[DFT-r2SCAN] InGaAlSb3 [No. 20]: ρ = 5.147 g/cm3, ⟨dNN⟩ = 2.691 angstrom, unit-cell edge length a = 6.300 angstrom, b = 18.79 angstrom, unit-cell parameter c = 6.287 angstrom, mean distance d_avg of the 4 nearest atoms from the Sb site = 2.723 angstrom
[PET-MAD-S 1.6 (machine-learned potential)] BaVN3 [No. 63], pressure: 16 GPa: minimum optical phonon frequency ω_min at the Γ point (imaginary modes negative) = -124.5 cm⁻¹
[AM05] Pd2AsTe [P-6m2]: mean atomic volume = 19.3 Å³/atom
[DFT-HSE06] BaCuAgO2 [C2/c]: average distance d_avg from Cu to the 2 nearest atoms = 1.822 angstrom, average distance d_avg from Ag to the 2 nearest atoms = 2.093 angstrom
[GW (G0W0@HSE06)] LiO2Cl [No. 63], pressure: 1 GPa: computed bandgap = 6.95 eV
[PET-OMAD-S (machine-learned potential)] WAlS3O [No. 2] (remark: doubtful: the cell and its end members may not have kept one structure): excess enthalpy over a mechanical mixture of P21/c WAlO4 and P21/c WAlS4 = 159.8 meV atom⁻¹
[DFT-r2SCAN] SrCu4Ag [No. 216]: mean atomic volume = 16.0 Å³/atom
[r²SCAN+rVV10] MgBiSbF12 [No. 1]: effective mass of electrons = 1.42 m_0
[DFT-r2SCAN] Mg2Cd3HgS6 [No. 156]: orientationally averaged effective hole mass (harmonic average) = 0.445 m_0
[DFT-r2SCAN] CaCdZnS3 [No. 8]: total (electronic + ionic) dielectric constant = 8.1
[PET-OMAD-S (machine-learned potential)] Hf2TiSiO8 [No. 119]: B0 = 216 GPa
[DFT-HSE06] CdZn4Se4Te [Imm2]: formation enthalpy = -0.78 eV atom⁻¹
[r²SCAN+rVV10] cubic titanium carbide, ε_[001] = -0.75%, uniaxial: mean atomic volume = 10.0 Å³/atom; vs observed: unstrained TiC (Fm-3m): volume = 10.13 Å³/atom (diffraction)
[DFT-r2SCAN] Sc6LiCd2Ga3 [No. 71]: D(E) averaged from about 0.4 eV below to about 0.4 eV above EF = 0.662 states/eV per atom, highest Γ-point phonon frequency of the simulation cell = 367.9 cm⁻¹, excess enthalpy over a mechanical mixture of Fm-3m Sc2CdGa and Fm-3m Sc2LiGa = -10.25 meV atom⁻¹
[DFT-HSE06] TaNbN [No. 129]: D(E) averaged from about 0.2 eV below to about 0.2 eV above EF = 0.412 states/eV per atom
[rVV10] Eu2CuZn [No. 160] (remark: doubtful): D(E) averaged from about 0.2 eV below to about 0.2 eV above EF = 1.446 states/eV per atom
[MGGAC] silver arsenate [No. 218], biaxially strained by +2% in the (001) plane (remark: doubtful: the gap is so narrow that the bands may be crossed or inverted): computed Eg^dir = 0.262 eV; vs observed: unstrained Ag3AsO4 (P-43n): band gap = 1.6 eV (powder)
[DFT-r2SCAN] Cu2CdPbS2Se2 [No. 5], shear strain of +1.2% between the [010] and [100] directions: ⟨dNN⟩ = 2.396 angstrom, shortest center-to-vertex distance in the Se coordination polyhedron = 2.442 angstrom, largest Se–ligand distance in the first coordination shell = 2.705 angstrom
[optB88-vdW] Sn3S5Te [No. 156]: mean atomic volume = 25.3 Å³/atom
[DFT-HSE06] Cs2CrF5 [P4/mmm]: highest Γ-point phonon frequency of the simulation cell = 562.0 cm⁻¹, largest on-site spin moment = 2.566 Bohr magnetons
[DFT-HSE06] Na2HPS4 [No. 8]: formation enthalpy = -0.72 eV atom⁻¹
[DFT-r2SCAN] SrThBr6 [No. 148], biaxially strained by +1% in the (0001) plane: mean atomic volume = 38.5 Å³/atom
[LAK] Ti2Ta4CN5 [P3m1]: D(E) averaged from about 0.4 eV below to about 0.4 eV above EF = 0.290 states/eV per atom, spin polarization around the Fermi energy = 8.27 %, largest on-site spin moment = 0.695 Bohr magnetons
[DFT-r2SCAN] RhIr2Al3 [No. 123], using the RhNi2Al3 cell parameters: D(E) averaged from about 0.2 eV below to about 0.2 eV above EF = 0.175 states/eV per atom, Drude plasma energy ħω_p averaged over directions = 4.383 eV, free-carrier plasma energy in the ab plane = 4.389 eV, c-axis Drude plasma frequency = 4.371 eV, direction-averaged resistivity scaling figure of merit (ρ0λ) = 21.61 10⁻¹⁶ Ω m², (ρλ)_ab = 20.11 10⁻¹⁶ Ω m²
[HISS] orthorhombic ruthenium diboride: minimum optical phonon frequency ω_min at the Γ point (imaginary modes negative) = 167.8 cm⁻¹
[r²SCAN+D3(BJ)] LiBeP [F-43m]: mean atomic volume = 12.7 Å³/atom; vs observed: LiBeP (P4/nmm): volume = 13.15 Å³/atom (diffraction)
[DFT-PBEsol] Cd5SnS4Se2 [No. 164], using the Pb5SnS4Se2 cell parameters (remark: without LO-TO splitting): highest-frequency Γ mode without LO–TO splitting = 178 cm⁻¹
[DFT-PBEsol] HfZrMoNi [No. 99]: Debye temperature from elastic constants = 297.1 K
[DFT-PBEsol] InGa2AlN2As2 [No. 6], using the InGa2AlN2P2 cell parameters: minimum optical phonon frequency ω_min at the Γ point (imaginary modes negative) = 39.64 cm⁻¹
[DFT-HSE06] ZnCd3SSe2Te [No. 8], +3% [010] uniaxial strain, lateral dimensions fixed: ⟨dNN⟩ = 2.575 angstrom, shortest center-to-vertex distance in the Te coordination polyhedron = 2.679 angstrom, largest Te–ligand distance in the first coordination shell = 2.837 angstrom
[DFT-PBEsol] AuCu6Zn [P4/mmm]: mean atomic volume = 12.3 Å³/atom
[DFT-HSE06] KInSe2 [No. 119], using the KInS2 cell parameters: computed Eg^dir = 2.443 eV; vs observed: KInSe2 (C2/c): band gap = 2.71 eV (film, UV/visible spectroscopy)